compound & space group & system & method & result & observed \\
\hline
tin selenide & #11 & - & M06-SX & computed smallest direct gap 1.279 eV; hole mass (harmonic mean over directions) 0.159 m_e & SnSe (orthorhombic, Pnma): smallest direct gap = 1.2 eV (300 K), hole mass = 0.15 m_e (density-of-states) \\
Pd$_{4}$Te$_{3}$SeBr$_{8}$ & #8 & in the Pd$_{4}$Te$_{3}$SeI$_{8}$ lattice & HSE06+D3(BJ) & computed smallest direct gap 1.468 eV & - \\
Co$_{8}$P$_{8}$Te$_{5}$Se$_{3}$ & #1 & (001) in-plane biaxial strain of -1% & TPSSh & computed smallest direct gap 1.290 eV & - \\
Na$_{2}$H$_{4}$InO$_{4}$Cl & #129 & - & AM05 & computed smallest direct gap 3.501 eV & - \\
Al6C3N2 & R-3m & - & r²SCAN0 & computed smallest direct gap 2.161 eV & - \\
KLuO$_{2}$ & #166 & - & HSE06 & computed smallest direct gap 5.561 eV & - \\
ordered BaI$_{1.5}$Br$_{0.5}$ & #164 & - & MN12-SX & computed smallest direct gap 3.312 eV; hole mass (harmonic mean over directions) 0.871 m_e & - \\
AlO$_{2}$ & #2 & - & HSE12s & computed smallest direct gap 5.671 eV & - \\
magnesium germanium nitride & #166 & ε = +1% along [1$\bar{1}$00], all other strain components zero & PBEsol & computed smallest direct gap 2.744 eV & MgGeN2 (Pna21): band gap = 4.28 eV (film, optical transmittance) \\
LuBiO$_{4}$ & #14 & - & DD-RSH-CAM & computed smallest direct gap 3.268 eV & - \\
Mg$_{6}$PbO$_{8}$ & #225 & - & HSE06 & computed smallest direct gap 3.933 eV & - \\
alpha-boron oxide & - & initial structure: P31 & LDA & computed smallest direct gap 6.428 eV & - \\
Cd$_{4}$PbS$_{3}$Te$_{2}$ & #8 & - & HSE06 & computed smallest direct gap 2.108 eV & - \\
Ag$_{3}$Hg$_{2}$F$_{7}$ & #139 & P = 16 GPa & HSE06 & computed smallest direct gap 1.490 eV & - \\
Tl$_{2}$SnSeTe & #11 & - & r²SCAN50 & computed smallest direct gap 2.570 eV; median energy of the optical transitions 4.817 eV & - \\
Pb2CdSnTe4 & R3m & at 1 GPa & SCAN & computed smallest direct gap 0.667 eV & - \\
lead sulfide & #38 & (001) in-plane biaxial strain of +0.5% & sX-LDA & computed smallest direct gap 0.846 eV & unstrained PbS (rocksalt, Fm-3m): smallest direct gap = 0.41 eV (300 K) \\
C$_{8}$H$_{4}$N$_{2}$ & #14 & P = 0.5 GPa & optB88-vdW & computed smallest direct gap 3.300 eV & - \\
Ba$_{3}$RhC$_{3}$N$_{3}$ & #176 & -1.6% strain applied along the [11$\bar{2}$0] axis & HSE06 & computed smallest direct gap 1.622 eV & - \\
Na$_{5}$H$_{4}$F & #166 & (0001) in-plane biaxial strain of +0.5% & r2SCAN & computed smallest direct gap 4.947 eV & - \\
zinc oxide & #160 & - & HSE06 & computed smallest direct gap 2.411 eV & ZnO (wurtzite, P63mc): band gap = 3.2 eV \\
RbTe & Pbam & +2.4% uniaxial strain along [100] & r2SCAN & computed smallest direct gap 1.204 eV & - \\
ordered In$_{0.5}$Al$_{0.5}$Se & #122 & P = 2 GPa & HSE06 & computed smallest direct gap 2.122 eV; hole mass (harmonic mean over directions) 0.403 m_e & - \\
In$_{3}$Al$_{2}$Sb$_{3}$As$_{2}$ & #8 & P = 1.5 GPa & PBE0 & computed smallest direct gap 1.546 eV & - \\
Pd$_{3}$V$_{2}$S$_{8}$ & #164 & - & LC-ωPBE & computed smallest direct gap 6.980 eV & - \\
NiPbH$_{6}$ & #166 & - & HSE06 & computed smallest direct gap 3.231 eV & - \\
2H-tungsten ditelluride & - & -0.75% strain applied along the [11$\bar{2}$0] axis & HLE17 & computed smallest direct gap 0.981 eV & - \\
Ag$_{4}$Cd$_{2}$SiGeS$_{8}$ & #6 & (001) in-plane biaxial strain of -1% & HSE06 & computed smallest direct gap 2.076 eV; energy relative to the unstrained cell 1.206 meV/atom; mean in-plane stress, positive in tension -0.783 GPa & - \\
C$_{26}$H$_{12}$F$_{2}$N$_{2}$O$_{4}$ & #14 & - & HISS & computed smallest direct gap 2.764 eV & - \\
GaSe$_{2}$ & #1 & - & DD-r²SCANH & computed smallest direct gap 1.583 eV & - \\
SnGeSeTe & Pm & +1.5% biaxial strain in the (001) plane & HSE06 & computed smallest direct gap 1.121 eV & - \\
C$_{8}$H$_{7}$SbO$_{2}$ & #4 & - & PBE0+SOC & computed smallest direct gap 4.029 eV & - \\